Simulation summary

| compound | space group | case | theory | result | measured |
|---|---|---|---|---|---|
| Nb2S3 | P2_1/m | - | r2SCAN+DMFT at 600 K with a fixed double counting, paramagnetic | Eg (DMFT, paramagnetic) 0.0 eV; DMFT mass renormalization 1.13; Sommerfeld coefficient γ per formula unit from DMFT 6.7 mJ/(mol K²); largest instantaneous local magnetic moment along one axis from DMFT 1.67 μB; largest dynamically screened local magnetic moment along a single axis in the paramagnetic phase (DMFT) 0.16 μB | - |
| Li2FeN2 | Ibam | double counting: fixed, bands: pbesol, kelvin: 600 | PBEsol+DMFT at 600 K with a fixed double counting, paramagnetic | Eg (DMFT, paramagnetic) 0.0 eV; DMFT mass renormalization 1.70; Sommerfeld coefficient γ per formula unit from DMFT 14.5 mJ/(mol K²); largest dynamically screened local magnetic moment along a single axis in the paramagnetic phase (DMFT) 0.77 μB; largest instantaneous local magnetic moment along one axis from DMFT 1.97 μB | - |
| NaFe4Sb12 | P2/m | - | r2SCAN+DMFT at 600 K with a fixed double counting, paramagnetic | Eg (DMFT, paramagnetic) 0.0 eV; largest instantaneous local magnetic moment along one axis from DMFT 1.94 μB; largest dynamically screened local magnetic moment along a single axis in the paramagnetic phase (DMFT) 1.03 μB | NaFe4Sb12 (Im-3): band gap = 0 eV (a metal, no gap) |
| YTh3Cr8Al6C6 | Cm | double counting: fixed, bands: pbesol, kelvin: 600 | PBEsol+DMFT at 600 K with a fixed double counting, paramagnetic | Eg (DMFT, paramagnetic) 0.0 eV; DMFT mass renormalization 1.80; Sommerfeld coefficient γ per formula unit from DMFT 98.0 mJ/(mol K²); largest dynamically screened local magnetic moment along a single axis in the paramagnetic phase (DMFT) 0.84 μB; largest instantaneous local magnetic moment along one axis from DMFT 2.18 μB | - |
| TiTaFe4Sn2 | P4/mmm | double counting: fixed, bands: r2scan, kelvin: 600 | r2SCAN+DMFT at 600 K with a fixed double counting, paramagnetic | Eg (DMFT, paramagnetic) 0.0 eV; largest dynamically screened local magnetic moment along a single axis in the paramagnetic phase (DMFT) 0.58 μB; largest instantaneous local magnetic moment along one axis from DMFT 1.75 μB | - |
| LuCr2Ga4 | I4/mmm | double counting: fixed, bands: r2scan, kelvin: 600 | r2SCAN+DMFT at 600 K with a fixed double counting, paramagnetic | Eg (DMFT, paramagnetic) 0.0 eV; DMFT mass renormalization 1.46; Sommerfeld coefficient γ per formula unit from DMFT 15.0 mJ/(mol K²); largest dynamically screened local magnetic moment along a single axis in the paramagnetic phase (DMFT) 0.46 μB; largest instantaneous local magnetic moment along one axis from DMFT 2.03 μB | - |
| cubic perovskite SrCrO3 | - | j: 0.77, double counting: following, bands: pbesol, kelvin: 600 | PBEsol+DMFT at 600 K with J = 0.77 eV, paramagnetic | Eg (DMFT, paramagnetic) 0.0 eV; DMFT mass renormalization 3.27; Sommerfeld coefficient γ per formula unit from DMFT 26.0 mJ/(mol K²); largest dynamically screened local magnetic moment along a single axis in the paramagnetic phase (DMFT) 1.73 μB; largest instantaneous local magnetic moment along one axis from DMFT 2.30 μB | - |
| Zr4MnRh3 | Im-3m | double counting: fixed, bands: r2scan, kelvin: 600 | r2SCAN+DMFT at 600 K with a fixed double counting, paramagnetic | Eg (DMFT, paramagnetic) 0.0 eV; DMFT mass renormalization 1.09; largest dynamically screened local magnetic moment along a single axis in the paramagnetic phase (DMFT) 0.16 μB; largest instantaneous local magnetic moment along one axis from DMFT 1.70 μB | - |
| Fe7Al8 | P4/mmm | double counting: fixed, bands: pbesol, kelvin: 600 | PBEsol+DMFT at 600 K with a fixed double counting, paramagnetic | Eg (DMFT, paramagnetic) 0.0 eV; DMFT mass renormalization 2.18; Sommerfeld coefficient γ per formula unit from DMFT 114.0 mJ/(mol K²); largest dynamically screened local magnetic moment along a single axis in the paramagnetic phase (DMFT) 0.95 μB; largest instantaneous local magnetic moment along one axis from DMFT 1.89 μB | - |
| VPd2 | Immm | double counting: fixed, kelvin: 600 | PBEsol+DMFT at 600 K with a fixed double counting, paramagnetic | Eg (DMFT, paramagnetic) 0.0 eV; DMFT mass renormalization 1.50; Sommerfeld coefficient γ per formula unit from DMFT 9.2 mJ/(mol K²); largest dynamically screened local magnetic moment along a single axis in the paramagnetic phase (DMFT) 0.70 μB; largest instantaneous local magnetic moment along one axis from DMFT 2.11 μB | - |
| NiBeB | Pnma | double counting: fixed, bands: pbesol, kelvin: 600 | PBEsol+DMFT at 600 K with a fixed double counting, paramagnetic | Eg (DMFT, paramagnetic) 0.0 eV; DMFT mass renormalization 1.14; Sommerfeld coefficient γ per formula unit from DMFT 3.1 mJ/(mol K²); largest dynamically screened local magnetic moment along a single axis in the paramagnetic phase (DMFT) 0.03 μB; largest instantaneous local magnetic moment along one axis from DMFT 1.02 μB | - |
| Co2Pd3ZnAl3 | I4mm | double counting: fixed, bands: pbesol, kelvin: 600 | PBEsol+DMFT at 600 K with a fixed double counting, paramagnetic | Eg (DMFT, paramagnetic) 0.0 eV; DMFT mass renormalization 2.40; Sommerfeld coefficient γ per formula unit from DMFT 49.0 mJ/(mol K²); largest dynamically screened local magnetic moment along a single axis in the paramagnetic phase (DMFT) 0.83 μB; largest instantaneous local magnetic moment along one axis from DMFT 1.57 μB | - |
| CoPd17Si9 | Amm2 | j: 0.3, double counting: fixed, bands: pbesol, kelvin: 600 | PBEsol+DMFT at 600 K with J = 0.3 eV and a fixed double counting, paramagnetic | Eg (DMFT, paramagnetic) 0.0 eV; DMFT mass renormalization 1.71; Sommerfeld coefficient γ per formula unit from DMFT 42.8 mJ/(mol K²); largest dynamically screened local magnetic moment along a single axis in the paramagnetic phase (DMFT) 0.84 μB; largest instantaneous local magnetic moment along one axis from DMFT 1.46 μB | - |
| FeCoB | Fmmm | double counting: fixed, kelvin: 600 | r2SCAN+DMFT at 600 K with a fixed double counting, paramagnetic | Eg (DMFT, paramagnetic) 0.0 eV | - |
| Cr2N | P-31m | double counting: fixed, bands: pbesol, kelvin: 600 | PBEsol+DMFT at 600 K with a fixed double counting, paramagnetic | Eg (DMFT, paramagnetic) 0.0 eV; DMFT mass renormalization 2.03; Sommerfeld coefficient γ per formula unit from DMFT 20.9 mJ/(mol K²); largest dynamically screened local magnetic moment along a single axis in the paramagnetic phase (DMFT) 0.89 μB; largest instantaneous local magnetic moment along one axis from DMFT 2.24 μB | Cr2N (P-31m): band gap = 0 eV (metallic, no gap) |
| TcOsSb4 | P2/m | double counting: fixed, kelvin: 600 | PBEsol+DMFT at 600 K with a fixed double counting, paramagnetic | Eg (DMFT, paramagnetic) 0.0 eV; DMFT mass renormalization 1.50; Sommerfeld coefficient γ per formula unit from DMFT 22.3 mJ/(mol K²); largest dynamically screened local magnetic moment along a single axis in the paramagnetic phase (DMFT) 0.60 μB; largest instantaneous local magnetic moment along one axis from DMFT 1.77 μB | - |
| L21 Pd2TiSn | - | double counting: fixed, bands: pbesol, kelvin: 600 | PBEsol+DMFT at 600 K with a fixed double counting, paramagnetic | Eg (DMFT, paramagnetic) 0.0 eV; DMFT mass renormalization 1.24; Sommerfeld coefficient γ per formula unit from DMFT 6.3 mJ/(mol K²); largest dynamically screened local magnetic moment along a single axis in the paramagnetic phase (DMFT) 0.24 μB; largest instantaneous local magnetic moment along one axis from DMFT 1.64 μB | - |
| MnMoO6 | Pc | double counting: following, bands: pbesol, kelvin: 600 | PBEsol+DMFT at 600 K, paramagnetic | Eg (DMFT, paramagnetic) 0.0 eV; DMFT mass renormalization 1.62; Sommerfeld coefficient γ per formula unit from DMFT 20.1 mJ/(mol K²); local magnetic moment at long times in dynamical mean-field theory 0.80 μB; equal-time local moment from DMFT 1.96 μB | - |
| Ti3Sn | Pm-3n | double counting: fixed, bands: pbesol, kelvin: 600 | PBEsol+DMFT at 600 K with a fixed double counting, paramagnetic | Eg (DMFT, paramagnetic) 0.0 eV; DMFT mass renormalization 1.38; Sommerfeld coefficient γ per formula unit from DMFT 22.0 mJ/(mol K²); largest dynamically screened local magnetic moment along a single axis in the paramagnetic phase (DMFT) 0.37 μB; largest instantaneous local magnetic moment along one axis from DMFT 1.70 μB | - |
| TaMn2B4 | Immm | double counting: fixed, bands: r2scan, kelvin: 600 | r2SCAN+DMFT at 600 K with a fixed double counting, paramagnetic | Eg (DMFT, paramagnetic) 0.0 eV; local magnetic moment at long times in dynamical mean-field theory 1.52 μB; equal-time local moment from DMFT 2.35 μB | - |
| MoSi | P4/nmm | - | r2SCAN+DMFT at 600 K with a fixed double counting, paramagnetic | Eg (DMFT, paramagnetic) 0.0 eV; DMFT mass renormalization 1.08; Sommerfeld coefficient γ per formula unit from DMFT 1.4 mJ/(mol K²); largest instantaneous local magnetic moment along one axis from DMFT 1.70 μB; largest dynamically screened local magnetic moment along a single axis in the paramagnetic phase (DMFT) 0.05 μB | - |
| Ti3Fe2Rh3Sn3 | P3m1 | double counting: fixed, bands: r2scan, kelvin: 600 | r2SCAN+DMFT at 600 K with a fixed double counting, paramagnetic | Eg (DMFT, paramagnetic) 0.0 eV; largest dynamically screened local magnetic moment along a single axis in the paramagnetic phase (DMFT) 0.91 μB; largest instantaneous local magnetic moment along one axis from DMFT 1.83 μB | - |
| VMnC | P4/nmm | double counting: fixed, bands: pbesol, kelvin: 600 | PBEsol+DMFT at 600 K with a fixed double counting, paramagnetic | Eg (DMFT, paramagnetic) 0.0 eV; largest dynamically screened local magnetic moment along a single axis in the paramagnetic phase (DMFT) 2.57 μB; largest instantaneous local magnetic moment along one axis from DMFT 3.08 μB | - |
| Ba2TiNbO6 | I41/amd | double counting: following, bands: r2scan, kelvin: 600 | r2SCAN+DMFT at 600 K, paramagnetic | Eg (DMFT, paramagnetic) 0.0 eV; DMFT mass renormalization 1.23; Sommerfeld coefficient γ per formula unit from DMFT 5.0 mJ/(mol K²); largest dynamically screened local magnetic moment along a single axis in the paramagnetic phase (DMFT) 0.20 μB; largest instantaneous local magnetic moment along one axis from DMFT 1.45 μB | - |
| Li2Ti2Te3 | P6_3/mmc | double counting: fixed, bands: r2scan, kelvin: 600 | r2SCAN+DMFT at 600 K with a fixed double counting, paramagnetic | Eg (DMFT, paramagnetic) 0.0 eV; largest dynamically screened local magnetic moment along a single axis in the paramagnetic phase (DMFT) 1.67 μB; largest instantaneous local magnetic moment along one axis from DMFT 2.03 μB | - |
| MnCoAl2 | I4/mmm | double counting: fixed, bands: r2scan, kelvin: 600 | r2SCAN+DMFT at 600 K with a fixed double counting, paramagnetic | Eg (DMFT, paramagnetic) 0.0 eV; largest dynamically screened local magnetic moment along a single axis in the paramagnetic phase (DMFT) 1.73 μB; largest instantaneous local magnetic moment along one axis from DMFT 2.33 μB | - |
| TiVPt2 | I4/mmm | double counting: fixed, bands: r2scan, kelvin: 600 | r2SCAN+DMFT at 600 K with a fixed double counting, paramagnetic | Eg (DMFT, paramagnetic) 0.0 eV; largest dynamically screened local magnetic moment along a single axis in the paramagnetic phase (DMFT) 0.80 μB | - |
| CrRu3Si4 | R3 | double counting: fixed, bands: pbesol, kelvin: 600 | PBEsol+DMFT at 600 K with a fixed double counting, paramagnetic | Eg (DMFT, paramagnetic) 0.0 eV; DMFT mass renormalization 2.19; Sommerfeld coefficient γ per formula unit from DMFT 36.3 mJ/(mol K²); local magnetic moment at long times in dynamical mean-field theory 1.40 μB; equal-time local moment from DMFT 2.32 μB | - |
| TiVNi4Zn2Sb4 | P-42m | j: 0.45, double counting: fixed, bands: pbesol, kelvin: 600 | PBEsol+DMFT at 600 K with J = 0.45 eV and a fixed double counting, paramagnetic | Eg (DMFT, paramagnetic) 0.0 eV; DMFT mass renormalization 1.50; Sommerfeld coefficient γ per formula unit from DMFT 36.4 mJ/(mol K²); largest dynamically screened local magnetic moment along a single axis in the paramagnetic phase (DMFT) 0.90 μB; largest instantaneous local magnetic moment along one axis from DMFT 2.00 μB | - |
| Ti2W13Fe | R-3m | double counting: fixed, bands: pbesol, kelvin: 600 | PBEsol+DMFT at 600 K with a fixed double counting, paramagnetic | Eg (DMFT, paramagnetic) 0.0 eV; DMFT mass renormalization 1.23; Sommerfeld coefficient γ per formula unit from DMFT 31.6 mJ/(mol K²); largest dynamically screened local magnetic moment along a single axis in the paramagnetic phase (DMFT) 0.78 μB; largest instantaneous local magnetic moment along one axis from DMFT 1.95 μB | - |
| FeNi3Al4 | Im-3m | double counting: fixed, kelvin: 600 | PBEsol+DMFT at 600 K with a fixed double counting, paramagnetic | Eg (DMFT, paramagnetic) 0.0 eV; DMFT mass renormalization 1.60; Sommerfeld coefficient γ per formula unit from DMFT 18.7 mJ/(mol K²); largest dynamically screened local magnetic moment along a single axis in the paramagnetic phase (DMFT) 0.60 μB; largest instantaneous local magnetic moment along one axis from DMFT 1.71 μB | - |
| Ba2Ni17 | R-3m | double counting: fixed, bands: pbesol, kelvin: 600 | PBEsol+DMFT at 600 K with a fixed double counting, paramagnetic | Eg (DMFT, paramagnetic) 0.0 eV; DMFT mass renormalization 2.01; Sommerfeld coefficient γ per formula unit from DMFT 231.4 mJ/(mol K²); largest dynamically screened local magnetic moment along a single axis in the paramagnetic phase (DMFT) 0.34 μB; largest instantaneous local magnetic moment along one axis from DMFT 1.02 μB | - |